With DFT-PBEsol, we obtain for ordered Ga0.2Al0.8Sb (space group Imm2, No. 44) (biaxially strained by +0.75% in the (100) plane) (remark: without LO-TO splitting) a highest zone-center phonon frequency of 315 cm-1.
With revTPSS, we obtain for Bi2TeSe (space group P3m1) (+1% uniaxial strain along [11-20]) a calculated band gap of 0.00 eV.
Calculations on AlB2-type YB2 (biaxially strained by +0.8% in the (0001) plane) with PET-OMat-S (machine-learned potential) yield a lowest optical phonon at the zone centre (negative if imaginary) of 339.8 cm⁻¹.
With PBE+D3(BJ), we obtain for TiNbW2S4Se4 (space group P-6m2, No. 187) a calculated band gap of 0.00 eV.
Calculations on Pb4Nb2O9 (space group P-3m1, No. 164) (at a pressure of 2 GPa) with DFT-PBE yield a volume of 16.0 Å³/atom.
Calculations on wurtzite GaN (space group P63mc, No. 186) (biaxially strained by -1.5% in the (0001) plane) with WC yield a calculated band gap of 1.93 eV. In the lab, unstrained GaN (wurtzite, P63mc) shows a band gap of 3.4 eV (optical).
Calculations on TaCrN2 (space group P-3m1, No. 164) with PW91 (remark: doubtful: it includes the strain energy of another functional's geometry) yield a formation energy of -0.88 eV/atom.
Calculations on YLuO3 (space group P3m1, No. 156) (biaxially strained by -2% in the (11-20) plane) with DFT-PBE yield a calculated band gap of 4.34 eV.
Calculations on NbReS2Se2 (space group P3m1) with DFT-r2SCAN (remark: doubtful: it includes the strain energy of another functional's geometry) yield a formation energy of -0.69 eV/atom.
With DFT-PBE, we obtain for LaNdBi2 (space group R-3m, No. 166) (biaxially strained by -1.5% in the (0001) plane) a strain normal to the (0001) plane of 1.111 %.
With DFT (LDA), we obtain for WSnSe4 (space group P-6m2) (remark: without LO-TO splitting) a highest zone-center phonon frequency of 280 cm-1.
Calculations on Ti6Co16SiAs6 (space group Fm-3m) with DFT-PBE yield a largest spin moment on one atom of 0.000 μB.
With MEAM (force field), we obtain for Fe (space group I4/mmm, No. 139) a volume of 11.7 Å³/atom. In experiments on Fe (Im-3m), the volume is 11.70 Å³/atom (8 K, diffraction).
With PW91+SOC, we obtain for LiPd2Cu (space group Fm-3m) (remark: doubtful) a density of states within about 0.2 eV of the Fermi level of 0.413 states/eV per atom and a mean Fermi velocity of 2.758 10⁵ m/s.
With DFT-HSE06, we obtain for a 2D sheet of HfTiS2Se2 (εxx = +1.5%, other strain components zero, x ∥ shortest lattice vector) a calculated band gap of 0.95 eV.
With DFT-PBEsol, we obtain for Mg3ZnO4 (space group P3m1) (+3% biaxial strain in the (11-20) plane) a volume of 12.3 Å³/atom.
With DFT-PBEsol, we obtain for TlScF4 (space group P4/mmm, No. 123) a lowest optical phonon at the zone centre (negative if imaginary) of -65.65 cm⁻¹, a mean electronic relative permittivity of 2.779, a long-wavelength refractive index (mean over directions) of 1.667 and a birefringence (extraordinary less ordinary index) of -0.026.
With r2SCAN+rVV10, we obtain for In2S3 (space group R-3m, No. 166) ((0001)-plane biaxial strain: +1.5%, cell clamped out of plane) a calculated band gap of 0.93 eV. In experiments on unstrained In2S3 (β, I41/amd), the band gap is 2.0 eV (direct).
Calculations on TiNbPt4Al2 (space group P4/mmm, No. 123) with DFT-PBE yield a density of states within about 0.2 eV of the Fermi level of 0.857 states/eV per atom.
With DFT-PBEsol, we obtain for LiInO2 (space group R-3m, No. 166) (+1.5% axial strain in the [0001] direction) a lowest optical phonon at the zone centre (negative if imaginary) of 96.55 cm⁻¹.
Calculations on Y2Pd2Pb (space group P4/mbm, No. 127) (lattice parameters set to Lu2Pd2Pb values) with DFT-r2SCAN yield a calculated band gap of 0.00 eV.
Calculations on a 2D sheet of CdI2 (both in-plane lattice constants changed by +1%) with DFT-r2SCAN yield an electron affinity of 3.80 eV.
Calculations on Sc3Zn2InO8 (space group Cm, No. 8) (biaxially strained by +1.5% in the (010) plane) with DFT-PBE yield a lattice constant a of 18.14 Å, a lattice constant b of 3.364 Å, a lattice constant c of 6.034 Å, a density of 4.612 g/cm³, a mean distance to the nearest neighbour of 2.055 Å and a shortest distance from Zn to its first shell of neighbours of 2.006 Å.
With DFT-PBEsol, we obtain for CaCu5-type LaCo5 (space group P6/mmm) (-2% biaxial strain in the (0001) plane) a density of states within about 0.2 eV of the Fermi level of 1.463 states/eV per atom, a spin polarisation near the Fermi level of -79.66 %, a largest spin moment on one atom of 1.524 μB, an energy relative to the unstrained cell of 6.533 meV/atom and a mean in-plane stress, positive in tension of -4.230 GPa. In the lab, unstrained LaCo5 (P6/mmm) shows an ordered moment of 1.76 μB (for Co, 293 K, time-of-flight neutron powder diffraction).
Calculations on MoGe2 (space group Pnma) (+3% uniaxial strain along [001]) with DFT-r2SCAN yield a lattice constant a of 6.315 Å, a lattice constant b of 3.436 Å, a lattice constant c of 8.836 Å, a density of 8.357 g/cm³, a mean distance to the nearest neighbour of 2.612 Å and a shortest distance from Ge to its first shell of neighbours of 2.547 Å. Experimentally, MoGe2 (Pnma) has a = 6.343, b = 3.451, c = 8.582 Å (diffraction, on the paper's own axes). Experimentally, unstrained MoGe2 (β, MoSi2 type, I4/mmm) has a density of 8.91 g/cm³ (X-ray).
Calculations on LiLaCdP2 (space group Pmmm) with DFT-r2SCAN (remark: doubtful) yield a density of states within about 0.2 eV of the Fermi level of 0.199 states/eV per atom.
With vdW-DF-C09, we obtain for ordered In0.25Ga0.75Sb (space group R3m, No. 160) a volume of 30.7 Å³/atom.
Calculations on PbHfCSn (space group R3m) with rev-vdW-DF2 yield a density of states within about 0.2 eV of the Fermi level of 0.276 states/eV per atom.
With DFT-PBEsol, we obtain for KNaH2O2 (space group Pm, No. 6) a calculated smallest direct gap of 2.842 eV.
Calculations on Ba2ZrSnO6 (space group Fm-3m) with PW91 yield a volume of 14.9 Å³/atom.
Calculations on anatase-type SnO2 (space group I41/amd) (-3% uniaxial strain along [110]) with DFT-PBEsol yield an energy relative to the unstrained cell of 4.468 meV/atom and a uniaxial stress, positive in tension of -3.279 GPa.
With DFT-r2SCAN, we obtain for ZrWN2O2 (space group Cm) (remark: doubtful: it includes the strain energy of another functional's geometry) a formation energy of -1.89 eV/atom.